Calculated properties

HSEsol run on FeTe, sheet finished: calculated band-gap energy = 0.0 eV
rev-vdW-DF2 run on ordered AlP0.5As0.5 in No. 8, +0.5% strain applied along the [100] axis (remark: doubtful: it includes the strain energy of another functional's geometry) finished: E_strained − E_unstrained = -0.199 meV atom⁻¹
PBEsol+D3 run on rocksalt RbBr finished: atomic volume = 40 Å³ per atom [measured: volume 40.65 Å³/atom (diffraction)]
PBE run on ZrNbN2 in No. 156 finished: DOS near E_F (about ±0.4 eV) = 0.412 states/eV per atom